First-principles data

Within HSE06, the point defect Al_Ga (site 3 of 4) in monoclinic ordered GaP0.125As0.875 in P2, No. 3 (1 in 16) is found to have a calculated maximum gap around the Fermi energy of 1.616 eV and a calculated HOMO-LUMO gap of 1.616 eV.

Within M05, wolframite-type TaGaO4 is found to have a calculated maximum gap around the Fermi energy of 6.183 eV and a calculated HOMO-LUMO gap of 6.183 eV. Measurements on it find a band gap of 4.61 eV (powder, diffuse reflectance).

The point defect Be_Al (site 1 of 3) in monoclinic ordered Ga0.625Al0.375As0.875Sb0.125 in Pm, No. 6 (1 in 6) was studied in HSE06, where its calculated maximum gap around the Fermi energy equals 1.167 eV and its calculated HOMO-LUMO gap equals 0.000 eV.

Mg2NiBr6 in C2/m was studied in HSE06 (remark: doubtful), where its calculated maximum gap around the Fermi energy equals 3.544 eV.

Within HSE06, monoclinic Ta2Zn3O8 in C2/c, No. 15 is found to have a calculated maximum gap around the Fermi energy of 5.405 eV and a calculated HOMO-LUMO gap of 5.405 eV. Measurements on it find a band gap of 4.5 eV (powder, UV-Vis diffuse reflectance).

The point defect Sn_S^{0} (site 7 of 8) in trigonal PtSn2HfS8 in P3m1, No. 156 (36-atom cell) was studied in HSE06 (remark: doubtful), where its calculated maximum gap around the Fermi energy equals 0.406 eV.

Within PBEsol, the point defect Ag_Au in orthorhombic ordered Rb0.5K0.5AuS in Amm2, No. 38 (12.5% Ag) is found to have a calculated maximum gap around the Fermi energy of 1.831 eV and a calculated HOMO-LUMO gap of 1.831 eV.

Within CAM-B3LYP, the point defect Al_B (site 1 of 6) in orthorhombic B8N3P4As in Pmm2, No. 25 (1 in 32) is found to have a calculated maximum gap around the Fermi energy of 3.670 eV and a calculated HOMO-LUMO gap of 3.670 eV.

Within LDA, the point defect Br_O (site 2 of 2) in rhombohedral WCa3O6 in R-3, No. 148 (1 in 24) is found to have a calculated maximum gap around the Fermi energy of 3.207 eV and a calculated HOMO-LUMO gap of 0.015 eV. Experimentally, undoped WCa3O6 (P21/c) has a band gap of 3.6 eV (powder, diffuse reflectance).

Within WC, Rb2K2HgP2 in R-3m is found to have a calculated maximum gap around the Fermi energy of 0.785 eV and a calculated HOMO-LUMO gap of 0.785 eV.

monoclinic AgKCl3 in C2/c, No. 15 was studied in HSE06, where its calculated maximum gap around the Fermi energy equals 3.363 eV and its calculated HOMO-LUMO gap equals 0.000 eV.

Sb substituting for Se in plumboselite (Pb3SeO5) in Cmc21 (1 in 4) was studied in rVV10, where its calculated maximum gap around the Fermi energy equals 2.211 eV and its calculated HOMO-LUMO gap equals 0.126 eV.

Within HSE06, the point defect V_Sc^{0} (site 1 of 3) in monoclinic GaSc5N6 in C2/m, No. 12 (36-atom cell) (remark: doubtful: the moment doesn't fit the electron count, so bands are partly filled on this k-mesh) is found to have a calculated maximum gap around the Fermi energy of 1.262 eV, a calculated HOMO-LUMO gap of 0.000 eV, a total spin moment ms of the cell of 2.25 μB and a largest atomic spin magnetic moment of 0.282 μB.

Within DD-RSH-CAM, the point defect Rh_Al in chalcopyrite AlAgSe2 in I-42d, No. 122 (1 in 8) (remark: doubtful) is found to have a calculated maximum gap around the Fermi energy of 1.185 eV. Experimentally, undoped AlAgSe2 (chalcopyrite, I-42d) has a band gap of 2.55 eV.

Within PBEsol, the point defect V_Te^{0} (site 2 of 2) in a sheet of ordered MoS0.5Se0.5Te (36-atom cell) is found to have a calculated maximum gap around the Fermi energy of 0.956 eV and a calculated HOMO-LUMO gap of 0.956 eV.

Within HISS, the point defect P_O in rhombohedral TaLaBa2O6 in R-3, No. 148 (1 in 18) (remark: doubtful) is found to have a calculated maximum gap around the Fermi energy of 1.199 eV.